First-principles data

| Compound | Space group | System | expt. | Theory | Remark | Result |
|---|---|---|---|---|---|---|
| ZnCdGeSe₄ | I4̄, no. 82 | - | - | GGA-PBEsol | - | compression modulus 34 GPa |
| LiLa₂AuO₂Se₂ | P4̄m2, no. 115 | - | - | HSE | - | calculated E_gap 2.2 eV |
| KHg₂BSe₂S₂ | Pmn2₁, no. 31 | - | - | r²SCAN | doubtful | electronic density of states near the Fermi level (within about 0.4 eV) 0.097 states/eV per atom |
| IrPtCuAl | F4̄3m, no. 216 | - | - | r²SCAN | - | a-axis lattice constant 5.985 angstrom; crystallographic density D_x 14.80 g/cm3; mean nearest-neighbor separation 2.592 angstrom |
| ordered VNbMo₀.₅W₀.₅P₃ | R3, no. 146 | - | - | r²SCAN | - | calculated E_gap 0.0 eV |
| β-NbNO | - | +1.5% isotropic strain within the (010) plane | unstrained NbNO (P21/c): volume = 10.65 Å³/atom (diffraction) | HSE | - | average volume per atom 11 Å^3/atom |
| CsKTe | P4/nmm | - | - | DSH | - | calculated E_gap 3.6 eV |
| ordered Al₀.₅In₀.₅GaNAs | Pm, no. 6 | - | - | r2SCAN+rVV10 | doubtful: it includes the strain energy of another functional's geometry | E_form -0.4 eV per atom |
| SnPb3C2Ge2 | Pmm2 | -1.6% biaxial strain in the (001) plane | - | optB88-vdW | - | electronic density of states near the Fermi level (within about 0.2 eV) 0.288 states/eV per atom |
| Ag₃PS₄ | P4̄3m, no. 215 | - | - | BLYP | - | E_form -0.2 eV per atom |
| YSi₂ | I4/mmm, no. 139 | - | - | HSE03 | - | lowest zone-center optical phonon frequency (negative if imaginary) 189.9 cm^-1 |
| BaMg₂As₂O₈ | R3̄, no. 148 | - | - | r2SCAN+D4 | - | static dielectric constant ε_0 10 |